{"formula": "D03-type AlV3", "xc": "DFT (PBEsol)", "density [g/cm³]": 5.563, "mean distance to the nearest neighbour [Å]": 2.593, "lattice constant a [Å]": 5.988, "mean distance from V to its 8 nearest neighbours [Å]": 2.593, "expt.": "a = 6.144 Å (D03 (pseudo-Heusler), synchrotron x-ray diffraction)"}
{"formula": "Al6AsP5", "sg": "P31m", "xc": "DFT (PBE)", "density [g/cm³]": 2.546, "mean distance to the nearest neighbour [Å]": 2.391, "lattice constant a [Å]": 6.777, "lattice constant c [Å]": 6.423, "mean distance from P to its 4 nearest neighbours [Å]": 2.388, "mean distance from As to its 4 nearest neighbours [Å]": 2.464}
{"formula": "Te7Se2", "sg": "P1, no. 1", "xc": "DFT (PBE)", "density [g/cm³]": 5.813, "mean distance to the nearest neighbour [Å]": 2.740, "lattice constant a [Å]": 7.227, "lattice constant b [Å]": 7.324, "lattice constant c [Å]": 7.339, "mean distance from Te to its 2 nearest neighbours [Å]": 2.817}
{"formula": "InGa2Al2As5", "sg": "Cm", "xc": "DFT (PBE)", "density [g/cm³]": 4.572, "mean distance to the nearest neighbour [Å]": 2.502, "lattice constant a [Å]": 13.68, "lattice constant b [Å]": 4.124, "lattice constant c [Å]": 10.11, "β of the conventional cell [°]": 119.5}
{"formula": "Ca6N2AsP", "sg": "Pmn21", "xc": "DFT (PBEsol)", "density [g/cm³]": 3.018, "mean distance to the nearest neighbour [Å]": 2.496, "lattice constant a [Å]": 9.390, "lattice constant b [Å]": 6.645, "lattice constant c [Å]": 6.603, "mean distance from As to its 12 nearest neighbours [Å]": 3.333}
{"formula": "Cu4ZnHgSi2Se8", "sg": "C2", "xc": "DFT (PBE)", "density [g/cm³]": 5.532, "mean distance to the nearest neighbour [Å]": 2.396, "lattice constant a [Å]": 8.019, "lattice constant b [Å]": 11.27, "lattice constant c [Å]": 8.023, "β of the conventional cell [°]": 90.02}
{"formula": "ordered Sc0.5Ga0.5YN2", "sg": "Pm, no. 6", "xc": "r2SCAN meta-GGA", "density [g/cm³]": 4.736, "mean distance to the nearest neighbour [Å]": 2.068, "lattice constant a [Å]": 5.146, "lattice constant b [Å]": 3.685, "lattice constant c [Å]": 6.444, "β of the conventional cell [°]": 90.06}
{"formula": "Mg3SiO5", "sg": "P4/nmm, no. 129", "xc": "DFT (PBE)", "density [g/cm³]": 3.115, "mean distance to the nearest neighbour [Å]": 1.813, "lattice constant a [Å]": 6.462, "lattice constant c [Å]": 4.622, "mean distance from Mg to its 5 nearest neighbours [Å]": 2.116}